DFT results

With PET-OMAD-S (machine-learned potential), we obtain for AgCa2 (Pnma, No. 62) a compression modulus of 25 GPa.

With r²SCAN, we obtain for Ga4N3Sb (P6_3mc, No. 186) a density ρ of 6.126 g/cm³, a ⟨dNN⟩ of 2.070 Å, a length of lattice vector a of 7.030 Å, a c of 5.607 Å and a mean bond length between the N site and its 4 nearest neighbours of 2.037 Å.

With PET-MAD-S 1.6 (machine-learned potential), we obtain for kesterite CdCu2Se4Sn a V/N of 24.6 Å^3/atom. Measurements on CdCu2Se4Sn (I-42m) find a volume of 24.26 Å³/atom (diffraction).

With PBEsol, we obtain for Mg4Mo2N (I4/mmm, No. 139) an average DOS within approximately ±0.2 eV of the Fermi level of 0.543 states/eV per atom.

With HSE03, we obtain for epsilon-OTi (-1.5% equibiaxial strain in (0001)) an average DOS within approximately ±0.2 eV of the Fermi level of 0.059 states/eV per atom.

With r²SCAN, we obtain for A15 GeNb3 an average DOS within approximately ±0.2 eV of the Fermi level of 1.359 states/eV per atom.

With PBE0, we obtain for BaFeO6Se (C2, No. 5) (+−+− spin arrangement) a total magnetic moment per atom of 0.00 Bohr magnetons per atom.

Calculations on As4S3Se2 (C2/c, No. 15) with LDA yield a median energy of optical excitations of 3.285 eV.